DFT results

| crystal | symmetry | system | theory | remark | result | expt. |
|---|---|---|---|---|---|---|
| molysite (FeCl3) | R-3 | - | rVV10 | not the ground state | G_Hill 10.40 GPa; isotropic Young's modulus in the Voigt–Reuss–Hill (VRH) scheme 26.59 GPa; stiffness matrix element C11 48.25 GPa; stiffness matrix element C12 18.28 GPa; stiffness matrix element C13 6.65 GPa; stiffness matrix element C33 29.66 GPa | - |
| Hf6MnAsP | P-6, no. 174 | spins alternating (0001) planes | r2SCAN meta-GGA | doubtful | largest local spin magnetic moment μ_spin 1.574 μ_B | - |
| Sc2Se3 | Fddd | +1.5% uniaxial strain along [001] | DFT-LDA | - | directionally averaged hole effective mass (harmonic mean) 0.333 m₀ | - |
| CdZnGeSe4 | I-4, no. 82 | - | r2SCAN meta-GGA | - | atomic volume 25.7 A^3/atom | - |
| Cu3AuS2 | R32, no. 155 | - | r2SCAN meta-GGA | - | stiffness matrix element C44 -1.13 GPa | - |
| In4SSe3Te2 | R3m | on the lattice of Sb4SSe3Te2 | r2SCAN+D3(BJ) | - | average nearest-neighbor distance ⟨d_NN⟩ 2.775 Å; mean first-shell distance ⟨R⟩ for the In site 2.848 Å | - |
| A15 Mo3Ge | Pm-3n, no. 223 | - | rev-vdW-DF2 | - | theoretical bandgap energy 0.00 eV | band gap 0 eV (A15, a metal, no gap) |
| Ti2MnPt2CoAl2 | C222, no. 21 | P-4m2 order | PBEsol+DMFT | - | highest long-lived on-site d-electron moment in the paramagnetic (PM) phase 0.740 μ_B; max. instantaneous d moment 1.811 μ_B; m*/m_band 1.804 | - |
| wurtzite indium(III) nitride | P6_3mc, no. 186 | +0.75% biaxial strain in the (0001) plane | PET-OMat-S (machine-learned potential) | without LO-TO splitting | top zone-centre optical mode 530 cm⁻¹ | InN (F-43m): highest zone-centre phonon 457 cm⁻¹ (film, Raman scattering) |
| BaSr2O3 | C2/m, no. 12 | - | rigid-ion Morse (force field) | - | bulk modulus K 68 GPa | - |
| SnGe3Si10 | R3m, no. 160 | - | r2SCAN meta-GGA | - | lattice parameter a 3.926 Å; unit-cell parameter c 67.69 Å; density ρ 3.403 g/cc; average nearest-neighbor distance ⟨d_NN⟩ 2.387 Å; min. Ge–1NN distance 2.380 Å; maximum first-shell bond length around germanium 2.527 Å | - |
| ordered Ti2MnRh2AuAl1.5Ga0.5 | Fmm2, no. 42 | -3% uniaxial strain along [010] | HSEsol | - | DOS within ~0.4 eV of E_F 0.271 states/eV per atom | - |
| GeSiC3 | Imm2, no. 44 | - | r2SCAN meta-GGA | - | maximum first-shell bond length around silicon 1.912 Å | - |
| Eu2H3I | P-3m1, no. 164 | - | HSE06 hybrid DFT | without LO-TO splitting | top zone-centre optical mode 971 cm⁻¹ | - |
| Ti5Mo3C2N2 | C2, no. 5 | +6.75% shear strain between [100] and [010] | optPBE-vdW | - | DOS within ~0.4 eV of E_F 0.654 states/eV per atom; strain energy per atom 16.04 meV atom⁻¹; shear stress τ 6.112 GPa | - |
| ordered Hg0.25Zn0.75S0.5Se0.5 | R3m, no. 160 | - | mBJ | - | directionally averaged hole effective mass (harmonic mean) 0.503 m₀ | - |